Computed values

crystal & symmetry & system & experimental value & theory & remark & top optical phonon [cm-1] \\
\hline
K2Te5 (potassium telluride) & C2/m & - & - & r2SCAN meta-GGA & without LO-TO splitting & 165 \\
HgSc2SeTe3 & P1 & - & - & DFT (PBEsol) & without LO-TO splitting & 274 \\
In5PAs4 & Imm2 & - & - & GFN1-xTB (tight binding) & without LO-TO splitting & 331 \\
HfSiO4 & I41/amd & +4.5% shear strain between [110] and [001] & unstrained HfSiO4 (I41/amd): highest zone-centre phonon = 1022 cm⁻¹ (powder, Raman spectroscopy) & r2SCAN meta-GGA & without LO-TO splitting & 1036 \\
SrHN & I4mm & - & - & PET-OMAD-S+D3(BJ) (machine-learned potential) & without LO-TO splitting & 3248 \\
Sn2As2STe4 & P-3m1 & on the lattice of Sn2Sb2STe4 & - & rVV10 & without LO-TO splitting & 177 \\
BaSrZnB2O6 & Cm & - & - & r2SCAN+D3(BJ) & without LO-TO splitting & 1248 \\
NaRbO2 (sodium rubidium oxide) & Imm2 & - & - & MACE-MPA-0 (machine-learned potential) & without LO-TO splitting & 805 \\